First-principles data

cubic rubidium selenide by SevenNet-0 (machine-learned potential) => volume 44.8 Å³ per atom; vs experimental value: volume = 42.97 Å³/atom (diffraction)
GeTi in P6_3/mmc by PBE => volume 21.8 Å³ per atom
O8Si3Ti in Cmmm, biaxially strained by -0.8% in the (100) plane by rigid-ion Morse (force field) => volume 8.8 Å³ per atom
rock-salt aluminum arsenide, biaxially strained by +1.5% in the (001) plane by PBEsol => volume 18.5 Å³ per atom; vs experimental value: unstrained AlAs (F-43m): volume = 22.67 Å³/atom (diffraction)
Bi3LaO8 in Cm, biaxially strained by +4.5% in the (100) plane by r2SCAN => volume 15.9 Å³ per atom
ZrTa3Si4C8 in I-4m2 by PBEsol => volume 12.5 Å³ per atom
marcasite FeTe2 in Pnnm, -2% uniaxial strain along [010] by PBE => volume 21.1 Å³ per atom; vs experimental value: unstrained FeTe2 (Pnnm): volume = 21.44 Å³/atom (diffraction)
zinc-blende GaP in F-43m by LDA => volume 19.9 Å³ per atom; vs experimental value: volume = 20.24 Å³/atom (diffraction)
BST50 in P4mm, biaxially strained by -0.8% in the (001) plane by r2SCAN => volume 12.4 Å³ per atom
rock-salt TiN in Fm-3m, +1.2% biaxial strain in the (001) plane by SevenNet-l3i5 (machine-learned potential) => volume 9.8 Å³ per atom; vs experimental value: unstrained TiN (Fm-3m): volume = 9.51 Å³/atom (diffraction)
SiTa in Cmmm by PBE => volume 15.9 Å³ per atom
ZrGeN2 in R-3m by PBE => volume 13.1 Å³ per atom
Ag2CdLi in Fm-3m by PET-MAD-S 1.6 (machine-learned potential) => volume 17.5 Å³ per atom
CoGe2HfSi2 in R3m, biaxially strained by -1% in the (11-20) plane by AM05 => volume 15.7 Å³ per atom
HfO10Zr4 in R-3m, P = 6 GPa by PBE => volume 10.9 Å³ per atom
B2 MnZn in Pm-3m by PBE (remark: not the ground state) => volume 13.5 Å³ per atom; vs experimental value: volume = 14.47 Å³/atom (diffraction)
epsilon-FeSi in P213, -2% biaxial strain in the (111) plane by LDA => volume 10.2 Å³ per atom
Al4SSe2Te in P3m1 by PBE+D4 => volume 25.1 Å³ per atom
LaFeSi in P4/nmm by r2SCAN => volume 20.1 Å³ per atom
MoN2Ti in P-6m2, P = 9 GPa by PBE => volume 9.7 Å³ per atom
silica in P3_121, P = 9 GPa by rigid-ion Morse (force field) => volume 10.9 Å³ per atom; vs experimental value: SiO2 (P3121) at ambient pressure: volume = 12.62 Å³/atom (diffraction)
zirconium disulfide in I4_1/amd by GFN1-xTB (tight binding) (remark: doubtful: it relaxed to a cell whose proportions differ from the given one's by over 8%) => volume 24.0 Å³ per atom
BaO2Sr in R-3m, biaxially strained by -3% in the (0001) plane by rigid-ion Morse (force field) => volume 18.2 Å³ per atom
Hf3N2O3 in Cmcm, +0.75% [001] uniaxial strain by MACE-MPA-0 (machine-learned potential) => volume 14.2 Å³ per atom